| Crystal | Symmetry | System | experimental value | Functional | Remark | Result |
|---|---|---|---|---|---|---|
| SnAg2RaSe4(010) slab | #23 | 11.3 Å film | - | HISS | - | calculated smallest valence-to-conduction band gap at the same k-point 2.346 eV |
| hafnium disulfide | #166 | - | - | HSE06+D3 | - | calculated smallest valence-to-conduction band gap at the same k-point 2.832 eV |
| CdHg2Zn2Se5 | Imm2 | (100) surface, 4.2 Å film | - | HISS | - | calculated smallest valence-to-conduction band gap at the same k-point 2.522 eV |
| digallium pentatelluride | #12 | 2D sheet, 1 layer | Ga2Te5 (I4/m): smallest direct gap = 1.36 eV (film, optical absorption corrected for scattering) | HSE06+D3 | - | calculated smallest valence-to-conduction band gap at the same k-point 1.650 eV |
| Sr2TeBr2 | #166 | 2D sheet, 3 layers | - | LDA (VWN) | doubtful: the result may owe much to the strain of another method's geometry | calculated smallest valence-to-conduction band gap at the same k-point 2.903 eV |
| PbSr3Te4(110) slab | #123 | 13.1 Å film | - | HSE06 | - | calculated smallest valence-to-conduction band gap at the same k-point 2.258 eV |
| CaSn2Br6 | C2/m | - | - | HSE06 | - | calculated smallest valence-to-conduction band gap at the same k-point 3.117 eV |
| ZnBe2Se3(010) slab | #9 | 5.6 Å film | - | BEEF-vdW | - | calculated smallest valence-to-conduction band gap at the same k-point 2.430 eV |
| ZnFrI3(110) slab | #36 | 14.5 Å film | - | HSE06 | - | calculated smallest valence-to-conduction band gap at the same k-point 4.226 eV |
| Hg5S3Se2(100) slab | #5 | 18.9 Å film | - | HISS+SOC | - | calculated smallest valence-to-conduction band gap at the same k-point 1.321 eV |
| Zn4HgSeTe4(010) slab | #8 | 4.3 Å film | - | r²SCAN | - | calculated smallest valence-to-conduction band gap at the same k-point 2.383 eV |
| BiAs3S6 | #11 | 2D sheet, 1 layer | - | N12 | - | calculated smallest valence-to-conduction band gap at the same k-point 1.078 eV |
| ReLi5N4 | #59 | - | - | HSE06 | doubtful | calculated smallest valence-to-conduction band gap at the same k-point 1.427 eV |
| HgNa2Se2(110) slab | #139 | 9.0 Å film | - | SCAN | - | calculated smallest valence-to-conduction band gap at the same k-point 1.840 eV |
| wurtzite-stannite copper cadmium germanium selenide(010) slab | - | 13.7 Å film | bulk Cu2CdGeSe4 (wurtz-stannite, Pmn21): band gap = 1.2 eV (300 K, direct) | SOGGA | - | calculated smallest valence-to-conduction band gap at the same k-point 0.257 eV |
| AlGa4P4As | #119 | - | - | HSE12 | - | calculated smallest valence-to-conduction band gap at the same k-point 2.374 eV; directionally averaged hole effective mass (harmonic mean) 0.244 m_e |